First-principles data

We ran MS-B86bl on Mn6FeGaO2 (space group No. 225) and found that its average volume per atom is 12.3 Å³/atom. We ran rSCAN on CoPt3 (space group P4/mmm) and found that its average volume per atom is 14.3 Å³/atom. As measured, CoPt3 (Pm-3m) has a volume of 14.06 Å³/atom (diffraction).